Simulation summary

formula & symmetry & case & functional & remark & result & observed \\
\hline
beta-PbF2 & - & - & DFT-LDA & without LO-TO splitting & highest Γ-point phonon frequency 261 cm⁻¹ & highest zone-centre phonon 257 cm⁻¹ (300 K, Raman scattering) \\
PdCoSi2 & P21 & - & PET-OMat-S (machine-learned potential) & without LO-TO splitting & highest Γ-point phonon frequency 353 cm⁻¹ & - \\
chalcopyrite SnZnAs2 & - & P = 6 GPa & r²SCAN & - & volume per atom 23.3 Å³/atom & SnZnAs2 (I-42d) at ambient pressure: volume 25.04 Å³/atom (diffraction) \\
SnTaSe4 & - & two-dimensional structure & DFT-LDA & - & formation enthalpy -0.47 eV atom⁻¹ & - \\
Fe & I4/mmm & +1.2% uniaxial strain along [001] & GGA-PBE & - & total magnetic moment per atom 0.00 μB per atom & Fe (bct, I4/mmm): saturation moment per atom 2.2 μB (40 K, 0.8 nm film on MgO(001), Au capped, polarised neutron reflection) \\
In4PAs3 & Amm2 & - & GGA-PBEsol & - & volume per atom 27.5 Å³/atom & - \\
Al8ZrBa & C2/m & [010] axis strained uniaxially by +1.2% & MACE-MPA-0 (machine-learned potential) & - & volume per atom 20.9 Å³/atom & - \\
SnSiN2O & Cc & - & GGA-PBE & doubtful & orientationally averaged effective hole mass (harmonic average) 3.616 mₑ & - \\
BaCuSeF & P4/nmm & - & PBE0 & - & theoretical bandgap energy 3.19 eV & band gap 3.0 eV (optical measurement) \\
CrTaC2 & P4/mmm & - & GGA-PBEsol & - & stiffness matrix element C12 207.2 GPa; stiffness matrix element C13 101.5 GPa; stiffness matrix element C33 628.2 GPa; stiffness matrix element C44 151.9 GPa; largest atomic spin magnetic moment 1.755 μB; Poisson's ratio (Hill) 0.226 & - \\
GaPO4 & I-4 & - & GGA-PBEsol & without LO-TO splitting & highest Γ-point phonon frequency 1036 cm⁻¹ & - \\
InB2AlP4 & Amm2 & - & PET-MAD-S 1.6+D3(BJ) (machine-learned potential) & - & volume per atom 16.5 Å³/atom & - \\
NbHfO4 & I-4m2 & - & SevenNet-l3i5 (machine-learned potential) & without LO-TO splitting & highest Γ-point phonon frequency 528 cm⁻¹ & - \\
anti-Ruddlesden-Popper Sr4P2O & - & - & GGA-PBEsol & - & min. optical phonon freq. at Γ (imag. as negative) 49.64 cm⁻¹ & - \\
Ga2SbAs & P-4m2 & - & GGA-PBE & doubtful: it includes the strain energy of another functional's geometry & formation enthalpy -0.21 eV atom⁻¹ & - \\
HfSiO4 & Cmmm & - & CHGNet 0.3.0 (machine-learned potential) & without LO-TO splitting & highest Γ-point phonon frequency 854 cm⁻¹ & HfSiO4 (I41/amd): highest zone-centre phonon 1022 cm⁻¹ (powder, Raman spectroscopy) \\
InScY6N8 & C2/m & - & GGA-PBEsol & - & unit cell dimension a 22.05 Å; b-axis lattice constant 3.390 Å; unit cell dimension c 5.884 Å; ρ 6.106 g/cm³; mean nearest-neighbour (NN) spacing 2.366 Å; conventional unit cell angle β 95.40 ° & - \\
Ti2PbSrO6 & I-42m & P = 16 GPa & GGA-PBE & - & theoretical minimum direct energy gap 1.718 eV & - \\
Al3GaO6 & R3 & - & GGA-PBEsol & - & volume per atom 8.8 Å³/atom & - \\
CdMg3F8 & C2/m & - & GGA-PBEsol & - & ρ 3.894 g/cm³; mean nearest-neighbour (NN) spacing 2.009 Å; unit cell dimension a 9.396 Å; b-axis lattice constant 6.370 Å; unit cell dimension c 4.807 Å; conventional unit cell angle β 90.72 ° & - \\
In3PAsSb & Cm & - & GGA-PBEsol & - & average of the 4 shortest interatomic distances from the In site 2.671 Å & - \\
CoPd3Ni2Si3 & I-4m2 & - & r²SCAN & - & formation enthalpy -0.09 eV atom⁻¹ & - \\
stannite-type SnZnCu2S4 & - & [001] axis strained uniaxially by +1% & GGA-PBE & - & volume per atom 20.5 Å³/atom & unstrained SnZnCu2S4 (I-4): volume 20.02 Å³/atom (293 K, diffraction) \\
Ge2Sn3Si3 & R3m & P = 2 GPa & GGA-PBEsol & - & density of states at the Fermi level 0.039 states/eV per atom & - \\
GaSb & Cmcm & - & PET-MAD-S 1.6 (machine-learned potential) & - & formation enthalpy 0.07 eV atom⁻¹ & GaSb (F-43m): formation enthalpy -41.9 kJ/mol \\
YCr2Ni3 & P6/mmm & - & GGA-PBE & - & unit cell dimension a 8.727 Å; unit cell dimension c 4.017 Å & - \\
Zn4S3O & P3m1 & -2% equibiaxial strain in (0001) & MACE-MPA-0 (machine-learned potential) & - & volume per atom 17.7 Å³/atom & - \\
InLiOTe & Pmm2 & -2.25% (001) biaxial strain, out-of-plane dimension fixed & r²SCAN & doubtful: it relaxed to a cell whose proportions differ from the given one's by over 8% & theoretical bandgap energy 0.00 eV & - \\
NdGaGe & P-6m2 & - & GGA-PBE & not the ground state & unit cell dimension a 4.260 Å; unit cell dimension c 4.356 Å; ρ 6.950 g/cm³; mean nearest-neighbour (NN) spacing 2.735 Å & - \\
VLaSr2O6 & I4/m & - & r²SCAN & - & largest atomic spin magnetic moment 0.000 μB & - \\
In2Zr3Sr3C2 & P-4m2 & - & GGA-PBEsol & - & volume per atom 23.0 Å³/atom & - \\
rock-salt TiN & Fm-3m & +3% biaxial strain in the (110) plane & MEAM (force field) & - & strain energy Es 32.38 meV/atom; avg. in-plane stress (+ = tension) 17.17 GPa & - \\